First-principles data

Compound & Space group & Theory & Result & measured \\
\hline
Li2Ti2NiPdIn2 & P-4m2, #115 & HSE06 hybrid DFT & theoretical minimum direct band gap 0.95 eV & - \\
Na3Ag2AuS3 & Pnma, #62 & r²SCANh & theoretical minimum direct band gap 2.67 eV; bandgap calculated with spin–orbit coupling (SOC) 2.48 eV; calculated density 4.45 g/cm^3; decomposition energy ΔEd (compound minus competing phases) 21 meV atom⁻¹ & - \\
magnesium aluminium oxide spinel & Fd-3m, #227 & HSE06 hybrid DFT & theoretical minimum direct band gap 7.22 eV; calculated density 3.59 g/cm^3; decomposition energy ΔEd (compound minus competing phases) -47 meV atom⁻¹ & density 3.55 g/cm³ (spinel, specific gravity of mineral) \\
BeNb2O4 & P63/mmc & HSE06 hybrid DFT & theoretical minimum direct band gap 2.50 eV & - \\
ordered Ge0.5Si0.5 & P3112, #151 & HSE06 hybrid DFT & theoretical minimum direct band gap 2.40 eV; bandgap calculated with spin–orbit coupling (SOC) 1.92 eV & Ge0.5Si0.5 (alloy, amorphous): optical gap 1.45 eV (film, hydrogenated a-Si,Ge:H, about 50 at.% Ge, glow discharge, Tauc plot) \\
cadmium(II) telluride (CdTe) & R3m, #160 & HSE06+D3 & theoretical minimum direct band gap 1.70 eV; calculated density 5.95 g/cm^3; decomposition energy ΔEd (compound minus competing phases) -247 meV atom⁻¹ & CdTe (F-43m): density 5.854 g/cm³ (given as specific gravity); CdTe (β, F-43m): band gap 1.44 eV (300 K) \\
lead niobate (PbNb2O6) & Pbcn, #60 & HSE06 hybrid DFT & theoretical minimum direct band gap 4.29 eV; bandgap calculated with spin–orbit coupling (SOC) 4.16 eV & - \\
LiZrPtGa & F-43m, #216 & HSE06 hybrid DFT & theoretical minimum direct band gap 2.36 eV; calculated density 9.66 g/cm^3 & - \\
2H-gallium monophosphide & - & r2SCAN meta-GGA & theoretical minimum direct band gap 1.73 eV & GaP (P63mc): band gap 2.19 eV (nanostructure, film, 10 K, photoluminescence excitation) \\
ordered MgHfTe2I0.5Br1.5 & P3m1, #156 & HSE06 hybrid DFT & theoretical minimum direct band gap 1.12 eV & - \\
KBiTi2O6 & I4mm, #107 & HSE06 hybrid DFT & theoretical minimum direct band gap 4.09 eV & K0.5Bi0.5TiO3 (alloy, P4mm): optical gap 3.01 eV (ceramic, direct, UV-visible) \\
ZnBeS2 & Pmm2, #25 & HSE06 hybrid DFT & theoretical minimum direct band gap 3.92 eV; calculated density 3.39 g/cm^3; decomposition energy ΔEd (compound minus competing phases) 37 meV atom⁻¹ & - \\